| Formula | Space group | System | Method | Remark | Result | measured |
|---|---|---|---|---|---|---|
| TaI2Cl2 | Immm, orthorhombic | - | r2SCAN+rVV10 | - | crystallographic density Dx 5.57 g/cm³; energy above the lowest-energy combination of other phases -21 meV/atom; cohesive energy Ec 3.89 eV per atom | - |
| Pt5ScGe | P4/mmm, tetragonal | - | r2SCAN | - | incompressibility 210 GPa | - |
| PtRb2As2 | P21/c, monoclinic | - | r2SCAN | - | V/N 39.7 Å3/atom | - |
| Zn2Ir11W7 | Pmm2, orthorhombic | - | PBE | - | elastic shear modulus 163 GPa; E 414 GPa | - |
| Rb3AlF6 | Fm-3m | - | r2SCAN | - | crystallographic density Dx 3.79 g/cm³; energy above the lowest-energy combination of other phases 5 meV/atom; cohesive energy Ec 4.52 eV per atom | - |
| TcSb2O5 | C2/m, monoclinic | - | r2SCAN | - | maximum on-site magnetic moment 1.05 μB; magnetic polarization J 0.00 T; energy gain of the FM state over the most stable alternative spin configuration -205 meV per magnetic atom | - |
| P2O5 | P21, monoclinic | - | r2SCAN+rVV10 | - | crystallographic density Dx 2.51 g/cm³; cohesive energy Ec 5.15 eV per atom | P4O10 (phase not stated): density 2300 kg/m³ (298 K), cohesive energy 6734.3 kJ/mol (enthalpy of atomisation at 298 K) |
| ScTl3F6 | C2/m, monoclinic | without spin polarization | r2SCAN | - | formation enthalpy -2.86 eV per atom | - |
| MoF3 | R-3c, rhombohedral | - | PBE | - | V/N 16.0 Å3/atom | volume 14.10 Å³/atom (diffraction) |
| CoTi4GeSb2 | I4/mcm, tetragonal | without spin polarization | r2SCAN | - | crystallographic density Dx 7.08 g/cm³; cohesive energy Ec 4.55 eV per atom; D(EF) 1.04 per eV per atom | - |
| Na2Rh6Tl2Pb3 | P3m1 | - | r2SCAN | - | magnetization M 0.00 μB/atom | - |
| K2ZnSiS4 | I-4 | - | HSE06 | - | theoretical minimum direct energy gap 4.42 eV; crystallographic density Dx 2.50 g/cm³; energy above the lowest-energy combination of other phases 42 meV/atom | - |
| Pd4SbTe7 | R3, rhombohedral | - | vdW-DF-cx | - | crystallographic density Dx 8.37 g/cm³; energy above the lowest-energy combination of other phases 27 meV/atom; D(EF) 0.52 per eV per atom | - |
| MnF3 | P6322, hexagonal | - | r2SCAN | - | crystallographic density Dx 4.00 g/cm³; energy above the lowest-energy combination of other phases 29 meV/atom; cohesive energy Ec 4.28 eV per atom; D(EF) 0.08 per eV per atom | MnF3 (C2/c): cohesive energy 4.12 eV per atom (heats of formation); MnF3 (triclinic, distorted rhombohedral, P-1): density 3.66 g/cm³ (powder, X-ray diffraction) |
| PbV3O6(PO4) | P21/c | - | r2SCAN+U | the magnetic order is undecided | magnetization M 0.13 μB/atom | - |
| VFeO4 | Cc, monoclinic | - | r2SCAN+U | - | formation enthalpy -2.02 eV per atom | VFeO4 (P-1): formation enthalpy -277.72 kcal/mol (298 K) |